Simulation summary

Crystal  Space group  Case  Functional  Result  observed
CaZn(110) surface  No. 221  thickness t = 20.4 Å  r2SCAN+rVV10  E_surf 0.82 J m-2  -
stannous selenide  No. 11  -  rVV10  V/N 28.5 Å³/atom  SnSe (Fm-3m): volume 27.27 Å³/atom (diffraction)
WMo3C4  Pmn21  -  rev-vdW-DF2  density of states within about 0.4 eV of the Fermi energy 0.213 states/eV per atom  -
AgAl3Ti2  No. 166  neutral vacant Ag site, simulation box of 24 atoms  r2SCAN+SOC  density of states within about 0.4 eV of the Fermi energy 0.503 states/eV per atom; maximum absolute m_orb over all atomic sites 0.009 μ_B  -
AlTa5W4(101) surface  No. 123  thickness t = 9.6 Å  DFT (PBEsol)  density of states within about 0.2 eV of the Fermi energy 0.737 states/eV per atom  -
RhW(110) surface  No. 123  thickness t = 11.6 Å  DFT (r2SCAN)  E_surf 3.30 J m-2  -
BaCrS3(10-10) surface  No. 194  thickness t = 17.1 Å  DFT (PBEsol)  workfunction 4.09 eV  -
CrInO6Sc  No. 42  -  GW (G0W0 from r2SCAN)  photon energy at which the absorption coefficient reaches 10 μm⁻¹ 4.335 eV; reflectivity at 589 nm 14.69 %; RI at 589 nm 2.243; 589 nm extinction coefficient 0.000; RI at 193 nm 2.154; 193 nm extinction coefficient 1.284  -